Simulation summary

r²SCAN predicts that AlRu2O6 (P321, trigonal) has a volume of 9.8 Å³ per atom.

HSE06+D3 gives Na2InAlS4 (I-4, tetragonal) a volume of 23.1 Å³ per atom.

r²SCAN gives Ca7MgZr12O32 (Cm, monoclinic) a volume of 14.2 Å³ per atom.

r²SCAN gives Al4SiC4 (P63mc) a volume of 11.2 Å³ per atom. Experiment gives it a volume of 11.20 Å³/atom (298 K, diffraction).

r2SCAN+rVV10 gives RbCuMnTe2 (I-4m2, tetragonal) a volume of 28.0 Å³ per atom.

r²SCAN gives Y16NiSi31 (Fmm2, orthorhombic) (spin polarisation off) a volume of 19.1 Å³ per atom.

r²SCAN gives orthorhombic ruthenium ditelluride a volume of 23.1 Å³ per atom. When it is measured, the volume is 22.66 Å³/atom (diffraction).

r2SCAN+rVV10 predicts that V5B6 (Cmmm) has a volume of 8.6 Å³ per atom.